Calculated properties

| crystal | space group | measured | functional | remark | volume per atom [Å³/atom] |
|---|---|---|---|---|---|
| NiIr3 | Pm-3m | - | DFT-r2SCAN | doubtful | 13.6 |
| Al3GaB2P6 | Pm | - | SevenNet-0+D3(BJ) (machine-learned potential) | - | 17.0 |
| Mg2CuAg3 | R-3m | - | DFT (LDA) | - | 16.9 |
| ZrTiInN | P-6m2 | - | SevenNet-0 (machine-learned potential) | - | 16.1 |
| Ga4AlAs5 | Cm | - | DFT-PBEsol | doubtful: it relaxed to a cell whose proportions differ from the given one's by over 8% | 23.0 |
| Ti2BC | P21/m | - | DFT-r2SCAN | - | 10.5 |
| Cd5S4Te | I-4m2 | - | DFT-PBEsol | - | 26.4 |
| TaTiMo10 | I4/mmm | - | DFT-PBE | - | 16.0 |
| ZrTiSi2 | Pmn21 | - | PET-MAD-S 1.6 (machine-learned potential) | - | 16.3 |
| SnGe | F-43m | - | GFN1-xTB (tight binding) | - | 28.3 |
| fcc calcium | - | volume = 43.63 Å³/atom (299 K, diffraction) | MEAM (force field) | - | 43.4 |
| MoO3 (molybdenum trioxide) | P6/mmm | MoO3 (Pnma): volume = 12.68 Å³/atom (diffraction) | DFT-PBEsol | - | 14.9 |
| CdAsP | I212121 | - | MS2 | - | 23.4 |
| Ga4P3As | Amm2 | - | PET-MAD-S 1.6+D3(BJ) (machine-learned potential) | - | 20.5 |
| Zn5SeTe4 | Imm2 | - | Stillinger-Weber (force field) | - | 27.2 |
| karrooite (MgTi2O5) | Cmcm | volume = 11.37 Å³/atom (diffraction) | PET-OMAD-S (machine-learned potential) | - | 11.3 |
| CoPd | R-3m | - | DFT-PBEsol | - | 12.7 |
| InAlS3 | R3c | - | MACE-MPA-0 (machine-learned potential) | - | 19.8 |
| La6TiVO12 | P-62m | - | WC | - | 20.1 |
| Sb4Se3Te3 | Pm | - | PET-OMAD-S+D3(BJ) (machine-learned potential) | - | 27.1 |
| Cu3Ni | Pm-3m | - | EAM (force field) | - | 11.6 |
| Zn6SeS2Te3 | P31m | - | DFT-PBEsol | - | 24.0 |
| MgCd2S3 | Pmn21 | - | DFT-PBEsol | - | 23.9 |
| Cd3In | R-3m | - | MACE-MPA-0 (machine-learned potential) | doubtful: it relaxed to a cell whose proportions differ from the given one's by over 8% | 24.0 |
| PbMg5TeSSe4 | Cm | - | DFT-PBEsol | - | 28.4 |
| SrCu2As2 | I4/mmm | - | DFT-PBEsol | - | 18.5 |
| BiFeO3 (bismuth ferrite) | R3c | volume = 12.46 Å³/atom (298 K, diffraction) | PET-OMat-S (machine-learned potential) | not the ground state | 12.9 |
| dhcp cobalt | P63/mmc | Co (Fm-3m): volume = 11.13 Å³/atom (diffraction) | DFT-PBEsol | - | 10.4 |
| In5AlN6 | P2/m | - | PET-OMat-S+D3(BJ) (machine-learned potential) | - | 12.0 |
| layered perovskite strontium orthotitanate | - | volume = 13.58 Å³/atom (diffraction) | rigid-ion Morse (force field) | - | 13.8 |
| HfZrTi2O8 | C222 | - | DFT-PBE | - | 13.1 |
| Ta4NbVN6 | P3 | - | MACE-MPA-0 (machine-learned potential) | - | 10.9 |